1. A15 PbNb<sub>3</sub>: r2SCAN meta-GGA volume 19.2 Å³/atom [measured: volume 18.96 Å³/atom (diffraction)]